Computed values

ScYAlN3 (I4mm); GGA-PBEsol; density: 4.820 g/cm3; mean nearest-neighbor separation: 2.061 Å; lattice parameter a: 3.231 Å; c-axis lattice parameter: 13.39 Å; average Y-site bond length (6 nearest neighbors): 2.310 Å
cubic PbHfO3 (Pm-3m); r²SCAN; cell volume per atom: 14.0 Å3/atom [expt.: PbHfO3 (Pbam): volume = 13.97 Å³/atom (diffraction)]
Sn8C7Ge (P3m1), +1.6% biaxial strain in the (0001) plane; r²SCAN; DOS within ~0.4 eV of E_F: 0.104 states/eV per atom
B8N6PAs (Pmm2), at 1.5 GPa; PET-MAD-S 1.6+D3(BJ) (machine-learned potential); cell volume per atom: 10.4 Å3/atom
GeBi3GaTe7 (P3m1); vdW-DF2; DOS within ~0.4 eV of E_F: 0.314 states/eV per atom
In3NPAs (P3m1), +1.5% uniaxial strain along [0001]; PBE+D3(BJ); DOS within ~0.2 eV of E_F: 0.127 states/eV per atom; elastic strain energy: 1.808 meV per atom; longitudinal stress in uniaxial tension (+) or compression (−): 1.633 GPa
W5Ge3 (P6_3/mcm); GGA-PBEsol; formation energy: 0.24 eV/atom
NaLiMn4S8 (F-43m), at 5 GPa; GGA-PBEsol (remark: doubtful); DOS within ~0.4 eV of E_F: 0.452 states/eV per atom; spin polarization near E_F: -89.41 %
KPbAs (P6_3/mmc); GGA-PBEsol; cell volume per atom: 33.9 Å3/atom
InGaSeTe (R3m); SevenNet-0+D3(BJ) (machine-learned potential); elastic stiffness constant C44: 5.05 GPa
HgMg3S3Se (P3m1); MACE-MPA-0 (machine-learned potential); polycrystalline shear modulus in the Voigt-Reuss-Hill approximation: 16.80 GPa; Hill Young's modulus E_H: 45.43 GPa; elastic stiffness constant C11: 75.56 GPa; elastic stiffness constant C12: 43.36 GPa; elastic stiffness constant C13: 35.85 GPa; elastic stiffness constant C33: 80.48 GPa
AlInN2 (P4/mmm); GGA-PBEsol; polycrystalline shear modulus in the Voigt-Reuss-Hill approximation: 136.7 GPa; Hill Young's modulus E_H: 337.6 GPa; elastic stiffness constant C11: 422.3 GPa; elastic stiffness constant C12: 65.02 GPa; elastic stiffness constant C13: 148.4 GPa
WO2 (P4_2/mnm), on the lattice of SnO2; GGA-PBEsol (remark: without LO-TO splitting); top zone-centre optical mode: 590 cm⁻¹
TiO2(B), -2% biaxial strain in the (001) plane; Buckingham (force field); elastic strain energy: 12.15 meV per atom; mean biaxial stress (tension positive): -8.464 GPa
kyanite (Al2SiO5), at 3 GPa; r²SCAN; longest center-to-vertex distance in the Si coordination polyhedron: 1.644 Å; relative volume change: -1.498 %
VAlO3 (R3c), spins ferromagnetic; DFT-LDA; magnetic moment: 0.40 μ_B/atom
CdZnS2 (Pm), -0.75% biaxial strain in the (001) plane; HSE06@PBE; calculated energy gap: 2.39 eV
KLaHf2O6 (Amm2); GGA-PBEsol (remark: without LO-TO splitting); top zone-centre optical mode: 770 cm⁻¹
Mo2S3Te (P3m1); optB88-vdW (remark: doubtful: it includes the strain energy of another functional's geometry); formation energy: -0.79 eV/atom
FeOCl (P2/c); PBE+U; maximum atom-resolved spin moment: 3.767 Bohr magnetons
2H-SiGe, -2.4% uniaxial strain along [0001]; GGA-PBE; cell volume per atom: 21.7 Å3/atom
HfZrW3Ti3Si8 (Pmm2), +2.4% biaxial strain in the (001) plane; GGA-PBE (remark: doubtful); elastic strain energy: 14.31 meV per atom
Mg3ZnO4 (Pm-3m); r²SCAN+rVV10 (remark: doubtful: it includes the strain energy of another functional's geometry); ΔE (vs. C2/m phase): 0.34 meV per atom
Ba2HgB2O6 (R-3m), at 7.5 GPa; GGA-PBE; relative volume change: -8.371 %